AlGa$_{2}$Sb$_{3}$ (I$\bar{4}$m2) | r2SCAN | C$_{13}$ 38.16 GPa | C$_{33}$ 86.23 GPa | C$_{44}$ 42.52 GPa | Poisson's ratio from the Hill-averaged bulk and shear moduli 0.241 | empirically estimated Vickers hardness 5.120 GPa | longitudinal acoustic velocity (polycrystalline average) 4.429 km s⁻¹
wurtzite AlAs | PBE | C$_{13}$ 31.74 GPa | C$_{33}$ 141.0 GPa | C$_{44}$ 31.66 GPa
Li2TaNbO6 (R-3) | PBEsol | C$_{13}$ 102.1 GPa | C$_{33}$ 283.2 GPa | C$_{44}$ 110.7 GPa | Poisson's ratio from the Hill-averaged bulk and shear moduli 0.224 | longitudinal acoustic velocity (polycrystalline average) 6.801 km s⁻¹ | transverse acoustic velocity v$_{T}$ in polycrystalline form 4.055 km s⁻¹
Al4TeSe2S (R3m) | LDA | C$_{13}$ 13.64 GPa | C$_{33}$ 38.10 GPa | C$_{44}$ 9.69 GPa | Poisson's ratio from the Hill-averaged bulk and shear moduli 0.261
Al$_{2}$Rh (P4/mmm) | PBEsol | C$_{13}$ 77.74 GPa | C$_{33}$ 342.6 GPa | C$_{44}$ 60.52 GPa
InGaY2N4 (P-42m) | PBE | C$_{13}$ 102.3 GPa | C$_{33}$ 147.2 GPa | C$_{44}$ 40.90 GPa
ordered LiCl$_{0.8}$Br$_{0.2}$ (R$\bar{3}$m) | PBE | C$_{13}$ 14.19 GPa | C$_{33}$ 62.31 GPa | C$_{44}$ 19.75 GPa | Poisson's ratio from the Hill-averaged bulk and shear moduli 0.217 | longitudinal acoustic velocity (polycrystalline average) 4.978 km s⁻¹ | transverse acoustic velocity v$_{T}$ in polycrystalline form 2.991 km s⁻¹
TaHfC$_{2}$ (P4/mmm) | PBEsol | C$_{13}$ 125.1 GPa | C$_{33}$ 657.1 GPa | C$_{44}$ 189.4 GPa | Poisson's ratio from the Hill-averaged bulk and shear moduli 0.210 | longitudinal acoustic velocity (polycrystalline average) 6.524 km s⁻¹ | transverse acoustic velocity v$_{T}$ in polycrystalline form 3.952 km s⁻¹
ZnMg$_{5}$Se$_{6}$ (P4/mmm) | r2SCAN | C$_{13}$ 39.90 GPa | C$_{33}$ 124.6 GPa | C$_{44}$ 48.47 GPa
PtLaSb (P$\bar{6}$m2) | r2SCAN | C$_{13}$ 48.42 GPa | C$_{33}$ 117.7 GPa | C$_{44}$ 35.08 GPa | Poisson's ratio from the Hill-averaged bulk and shear moduli 0.355 | longitudinal acoustic velocity (polycrystalline average) 3.725 km s⁻¹ | transverse acoustic velocity v$_{T}$ in polycrystalline form 1.768 km s⁻¹
MoWS$_{2}$Se$_{2}$ (P$\bar{6}$m2) | PBEsol+D3(BJ)-ATM | C$_{13}$ 17.43 GPa | C$_{33}$ 89.68 GPa | C$_{44}$ 32.03 GPa
MgPbSSe (R3m) | PBE | C$_{13}$ 21.58 GPa | C$_{33}$ 76.77 GPa | C$_{44}$ 7.57 GPa | Poisson's ratio from the Hill-averaged bulk and shear moduli 0.362 | longitudinal acoustic velocity (polycrystalline average) 3.225 km s⁻¹ | transverse acoustic velocity v$_{T}$ in polycrystalline form 1.500 km s⁻¹
HgPt (P4/mmm) | PBE | C$_{13}$ 130.7 GPa | C$_{33}$ 185.2 GPa | C$_{44}$ 37.49 GPa | Poisson's ratio from the Hill-averaged bulk and shear moduli 0.395 | longitudinal acoustic velocity (polycrystalline average) 3.261 km s⁻¹ | transverse acoustic velocity v$_{T}$ in polycrystalline form 1.361 km s⁻¹
Zn$_{2}$BeMgS$_{4}$ (R3m) | PBEsol | C$_{13}$ 45.67 GPa | C$_{33}$ 148.6 GPa | C$_{44}$ 23.87 GPa
MoTaC$_{2}$ (P4/mmm), on the lattice of ZrTaC2 | PBEsol | C$_{13}$ 93.74 GPa | C$_{33}$ 484.8 GPa | C$_{44}$ 142.5 GPa | Poisson's ratio from the Hill-averaged bulk and shear moduli 0.209 | longitudinal acoustic velocity (polycrystalline average) 6.315 km s⁻¹ | transverse acoustic velocity v$_{T}$ in polycrystalline form 3.828 km s⁻¹
InBPSb (R3m) | PBE | C$_{13}$ 30.58 GPa | C$_{33}$ 169.3 GPa | C$_{44}$ 35.88 GPa | Poisson's ratio from the Hill-averaged bulk and shear moduli 0.235 | empirically estimated Vickers hardness 6.699 GPa | longitudinal acoustic velocity (polycrystalline average) 4.978 km s⁻¹
B2NP (R3m) | GFN1-xTB (tight binding) | C$_{13}$ 94.00 GPa | C$_{33}$ 579.8 GPa | C$_{44}$ 161.2 GPa
Al$_{2}$CS (P3m1) | PBEsol | C$_{13}$ 31.41 GPa | C$_{44}$ 39.31 GPa | longitudinal acoustic velocity (polycrystalline average) 8.117 km s⁻¹ | transverse acoustic velocity v$_{T}$ in polycrystalline form 4.736 km s⁻¹ | Θ$_{D}$ (elastic) 629.2 K
delta-SnAu | PBEsol | C$_{13}$ 65.73 GPa | C$_{33}$ 169.2 GPa | C$_{44}$ 27.88 GPa | Poisson's ratio from the Hill-averaged bulk and shear moduli 0.381 | longitudinal acoustic velocity (polycrystalline average) 3.235 km s⁻¹ | transverse acoustic velocity v$_{T}$ in polycrystalline form 1.419 km s⁻¹; vs lab value: Poisson's ratio = 0.3 (hexagonal, resonance)
NbS2 (P-3m1), on the lattice of PtS2 | PBE+D3(BJ) | C$_{13}$ 105.3 GPa | C$_{33}$ 181.3 GPa | C$_{44}$ 85.04 GPa | Poisson's ratio from the Hill-averaged bulk and shear moduli 0.308
Co2CCl2 (P-3m1) | rVV10 | C$_{13}$ 20.28 GPa | C$_{33}$ 62.50 GPa | C$_{44}$ 7.14 GPa | largest single-site spin moment (m$_{max}$) 0.791 μ_B | Poisson's ratio from the Hill-averaged bulk and shear moduli 0.360
Al$_{2}$NiRh (P4/mmm) | PBE | C$_{13}$ 149.0 GPa | C$_{33}$ 226.7 GPa | C$_{44}$ 112.4 GPa
InTiN$_{2}$ (P4/mmm) | RPBE | C$_{13}$ 128.9 GPa | C$_{33}$ 224.9 GPa | C$_{44}$ 88.10 GPa | Poisson's ratio from the Hill-averaged bulk and shear moduli 0.283 | longitudinal acoustic velocity (polycrystalline average) 6.707 km s⁻¹ | transverse acoustic velocity v$_{T}$ in polycrystalline form 3.689 km s⁻¹
AlScO$_{3}$ (R3c) | PBE | C$_{13}$ 89.44 GPa | C$_{33}$ 245.6 GPa | C$_{44}$ 96.07 GPa | Poisson's ratio from the Hill-averaged bulk and shear moduli 0.267 | longitudinal acoustic velocity (polycrystalline average) 8.832 km s⁻¹ | transverse acoustic velocity v$_{T}$ in polycrystalline form 4.982 km s⁻¹; vs lab value: AlScO3 (Pnma): longitudinal speed of sound = 9.25 km/s (polycrystal, bulk density 4.15 g/cm3); AlScO3 (perovskite, Pnma): transverse speed of sound = 5.72 km/s (isotropic aggregate value)